We ran PBEsol on the (110) surface of β-HgS in F-43m (10.4 Å film) and found that its valence band maximum below the vacuum level is 5.51 eV. When HgS (phase not stated) is measured, the ionisation energy is 5.9 eV (photoelectric threshold). When a (010) slab of PbCd4S5 (lead cadmium sulfide) in C2/m, No. 12 (t_film = 3.9 Å) is calculated with PBE0@PBE, the valence band maximum below the vacuum level is 6.58 eV. When ordered Sn0.5Si0.5O2(010) in Cmmm, No. 65 (t_film = 16.1 Å) is calculated with HSE06@PBE, the calculated band gap is 3.23 eV. When a sheet of WMoS4 in Cm (1 layer) is calculated with LDA, the calculated smallest valence-to-conduction band gap at the same k-point is 1.783 eV. In experiments on bulk WMoS4 (alloy, P63/mmc), the smallest direct gap is 1.92 eV (80 K, reflectance). We ran MACE-MPA-0 (machine-learned potential) on m-ZrO2(010) (t_film = 10.5 Å) and found that its surface energy γ is 2.12 J/m². Experiment gives ZrO2 (monoclinic, P21/c) a mean surface energy of 1.9 J/m² (surface enthalpy, derived from experimental data). When a (001) slab of Ag2CuAl2 intermetallic in C2/m, No. 12 (t_film = 13.9 Å) is calculated with PBE, the surface energy γ is 0.95 J/m². We ran RPBE on the point defect V_Se⁰ (site 2 of 4) in FeCu2SSe2 in P3m1, No. 156 (36-atom host supercell) and found that its electronic DOS in a window of about ±0.4 eV centered on the Fermi energy is 0.579 states/eV per atom, its electron spin polarization in an energy window around EF is -2.63 %, its total magnetic moment per cell is 10.28 μB and its largest single-site spin moment (m_max) is 2.612 μB. When the point defect Ge_Si in willemite-II Si3N4 (site fraction 1/12) is calculated with PBE0@PBE, the calculated width of the largest electronic gap close to EF is 5.988 eV and the calculated highest occupied to lowest unoccupied eigenvalue gap is 5.988 eV. As measured, undoped Si3N4 (amorphous) has a band gap of 5.0 eV (stoichiometric). We ran PBE+D3(BJ) on Sn3S2Se4 in Cm, No. 8 and found that its volume is 24.6 Å3/atom. When RbLaCl4 (rubidium lanthanum chloride) in R-3m, No. 166 is calculated with PBE, the bulk modulus B0 is 21 GPa. When an isolated sheet of GaInSeTe in Cm, No. 8 (layer count 2) is calculated with PBE+D3(BJ), the average electron effective mass is 0.17 m_0. When a (110) slab of TiCo2Al2 intermetallic in I4mm, No. 107 (t_film = 6.0 Å) is calculated with PBEsol, the electronic DOS in a window of about ±0.2 eV centered on the Fermi energy is 0.972 states/eV per atom. When the point defect Cl_S in marcasite FeS2 (site fraction 1/16) is calculated with r2SCAN (remark: doubtful: it includes the strain energy of another functional's geometry), the substitution energy E_sub is 1.10 eV. When the (11-20) surface of ScTlS2 in P63/mmc (3.7 Å film) is calculated with PBEsol, the E_vac − E_CBM is 3.34 eV. When wurtzite ZnSe(10-10) (t_film = 3.4 Å) is calculated with LDA, the surface energy γ is 0.41 J/m². In experiments on ZnSe (F-43m), the surface energy is 0.6 J/m² ((110) face, fracture energy, fracture experiments). We ran LDA on the point defect Ga_i⁰ in ordered Ga0.5Al0.5N in P3m1, No. 156 (32-atom supercell, elemental reference states) (remark: doubtful: it includes the strain energy of another functional's geometry) and found that its formation energy E_f is 8.98 eV.